MnFe2CoNi8 (Pmmm) by MACE-MPA-0 (machine-learned potential) → shear modulus (Hill average) 99.49 GPa, Young's modulus (Hill average) 255.2 GPa, Poisson's ratio (Hill average) 0.282, longitudinal speed of sound in a polycrystal 6.203 km/s, transverse speed of sound in a polycrystal 3.416 km/s, elastic Debye temperature 505.4 K
Ag2TaNbO6 (R-3) by GGA-PBEsol → volume 11.9 Å³ per atom
LaBiAl2O6 (I-42m), -1% uniaxial strain along [001] by GGA-PBEsol → volume 10.7 Å³ per atom
SrTaNb2C6 (Cm), -1.2% biaxial strain in the (010) plane by PET-MAD-S 1.6 (machine-learned potential) → volume 12.4 Å³ per atom
InSb (Pmmn), +1% biaxial strain in the (100) plane by GGA-PBE → longest distance from Sb to its first shell of neighbours 3.104 Å, strain normal to the (100) plane -0.975 %
Hf (Fm-3m) by GGA-PBEsol → volume 21.5 Å³ per atom [expt.: Hf (P63/mmc): volume = 22.38 Å³/atom (diffraction)]
TaSnS3Se (P3m1) by GGA-PBE → density of states within about 0.2 eV of the Fermi level 0.348 states/eV per atom
Li4ZrS3O (Cmc2_1), +1.6% uniaxial strain along [100] by GGA-PBE → longest distance from O to its first shell of neighbours 2.136 Å, mean transverse strain -0.400 %
GeSbSe (Pnna), +1.5% biaxial strain in the (001) plane by PBE+D3(BJ) → volume 29.1 Å³ per atom
KCl by HSE06 hybrid DFT → calculated smallest direct gap 6.500 eV [expt.: band gap = 8.7 eV (single crystal, direct)]
CdF2, free-standing 2D crystal, +3% biaxial strain in its plane by WC → mean electron effective mass 0.55 electron masses
Ga2Al2SbPAs2 (C2) by r2SCAN meta-GGA → density 4.358 g/cm³, mean distance to the nearest neighbour 2.442 Å